r²SCAN+U gives SrLaFeTaO<sub>6</sub> in Pc a bulk modulus K of 152 GPa. r²SCAN gives CoRu<sub>7</sub> in P-6m2 a bulk modulus K of 313 GPa. r²SCAN+U predicts that CuFeTeO5F in Pna21 has a bulk modulus K of 179 GPa. r²SCAN gives Ga2V2S5 in R-3m a bulk modulus K of 33 GPa. r²SCAN+U gives FeGaRh2O6 in R3 a bulk modulus K of 238 GPa. r²SCAN+rVV10 gives Ti<sub>2</sub>MnNiSi<sub>2</sub> in Pmn2<sub>1</sub> a bulk modulus K of 161 GPa. Experimentally, AlBO3 (R-3c) has a bulk modulus of 207.2 GPa (synchrotron powder XRD in a diamond anvil cell at room temperature). r²SCAN gives AlBO<sub>3</sub> (aluminum orthoborate) in Pbcn a bulk modulus K of 229 GPa. r²SCAN predicts that Hf<sub>2</sub>TiN<sub>2</sub> in C2/m has a bulk modulus K of 218 GPa. r²SCAN+rVV10 gives BaIn<sub>2</sub>BiSb in Pnma a bulk modulus K of 35 GPa. r²SCAN predicts that CuNiO<sub>3</sub> in R3c has a bulk modulus K of 219 GPa. r²SCAN gives trirutile magnesium antimonate a bulk modulus K of 187 GPa. r²SCAN predicts that alpha-Sr2CrO4 in I4/mmm has a bulk modulus K of 143 GPa. r²SCAN+rVV10 gives Mo5O14Cl2 in P21 a bulk modulus K of 25 GPa. r²SCAN+U+rVV10 gives Co<sub>2</sub>B<sub>6</sub>O<sub>9</sub>F<sub>3</sub>(NO<sub>3</sub>) in P3 a bulk modulus K of 74 GPa. r²SCAN+U gives Cu<sub>12</sub>Mo<sub>3</sub>O<sub>16</sub>(SO<sub>4</sub>)<sub>5</sub> in Pm a bulk modulus K of 78 GPa. r²SCAN+rVV10 predicts that RbBC<sub>8</sub> in P-6 has a bulk modulus K of 91 GPa. r²SCAN+U predicts that Ca<sub>3</sub>Fe<sub>2</sub>Si<sub>4</sub>O<sub>14</sub> in C2/c has a bulk modulus K of 103 GPa. r²SCAN+U gives Mn2Fe2OsF15 in C2/c a bulk modulus K of 23 GPa. r²SCAN gives WMn2Al2Si4 in I4/mmm a bulk modulus K of 191 GPa. r²SCAN gives zircon-type ScAsO4 in I41/amd a bulk modulus K of 162 GPa. r²SCAN gives ZnBe<sub>2</sub>N<sub>2</sub> in R-3m a bulk modulus K of 171 GPa. r²SCAN predicts that Ti3Cr3GaGe2 in Pnma has a bulk modulus K of 108 GPa. r²SCAN+U predicts that CuCo<sub>2</sub>O<sub>3</sub> in R3m has a bulk modulus K of 152 GPa. r²SCAN predicts that Mn<sub>3</sub>Fe in Immm has a bulk modulus K of 91 GPa. r²SCAN predicts that GaGeO<sub>3</sub> in P-31m has a bulk modulus K of 137 GPa. r²SCAN gives La<sub>3</sub>Ni<sub>26</sub> in P-3m1 a bulk modulus K of 162 GPa. r²SCAN predicts that Co<sub>3</sub>Ni<sub>4</sub>Pd in R-3m has a bulk modulus K of 207 GPa. r²SCAN gives MnRhGa in P3m1 a bulk modulus K of 158 GPa. r²SCAN predicts that bilayer Ruddlesden-Popper Sr<sub>3</sub>Mo<sub>2</sub>O<sub>7</sub> has a bulk modulus K of 159 GPa. GGA-PBEsol gives Be2Nb2O7 in P-1 a bulk modulus K of 165 GPa. r²SCAN+D4 gives GeAsSe in P-3m1 a bulk modulus K of 29 GPa. r²SCAN predicts that Hf<sub>4</sub>CrGa<sub>3</sub>N in P-31m has a bulk modulus K of 143 GPa.